According to DFT-PBEsol, zircon-type BO₄Ta (remark: without LO-TO splitting) has a highest Γ-point phonon frequency of 987 cm^-1.
At the MACE-MPA-0 (machine-learned potential) level, AsLi₂NPb (P4/mmm) (remark: without LO-TO splitting) shows a highest Γ-point phonon frequency of 491 cm^-1.
At the SevenNet-0 (machine-learned potential) level, Li2NbPO6 (R3) (remark: without LO-TO splitting) shows a highest Γ-point phonon frequency of 760 cm^-1.
According to MACE-MPA-0 (machine-learned potential), AlSnSr (P6₃/mmc) (remark: without LO-TO splitting) has a highest Γ-point phonon frequency of 271 cm^-1.
At the DFT-PBE level, hexagonal-diamond germanium (P6₃/mmc) (applied [1-100]–[0001] shear of +3%) (remark: without LO-TO splitting) shows a highest Γ-point phonon frequency of 282 cm^-1. When unstrained Ge (4-layer polytype, P63/mmc) is measured, the highest zone-centre phonon is 299 cm⁻¹ (powder, Raman).
At the PET-MAD-S 1.6+D3(BJ) (machine-learned potential) level, GaB5N4P2 (Amm2) (remark: without LO-TO splitting) shows a highest Γ-point phonon frequency of 1420 cm^-1.
At the PET-OMAD-S (machine-learned potential) level, InLu₃N₄ (I4/mmm) (remark: without LO-TO splitting) shows a highest Γ-point phonon frequency of 493 cm^-1.
According to DFT (LDA), AlGa₂N₃ (P3m1) (+3% strain along [11-20], no Poisson relaxation) (remark: without LO-TO splitting) has a highest Γ-point phonon frequency of 743 cm^-1.
According to DFT-PBE, MgPb (Pmma) (remark: without LO-TO splitting) has a highest Γ-point phonon frequency of 156 cm^-1.
According to MACE-MPA-0 (machine-learned potential), NiSi₂Zr (Pmn2₁) (remark: without LO-TO splitting) has a highest Γ-point phonon frequency of 373 cm^-1.
At the PBE+U level, Cu2ScAlO4 (P-3m1) (remark: without LO-TO splitting) shows a highest Γ-point phonon frequency of 728 cm^-1.
According to DFT-PBEsol, InGaAl2O6 (R3) (remark: without LO-TO splitting) has a highest Γ-point phonon frequency of 690 cm^-1.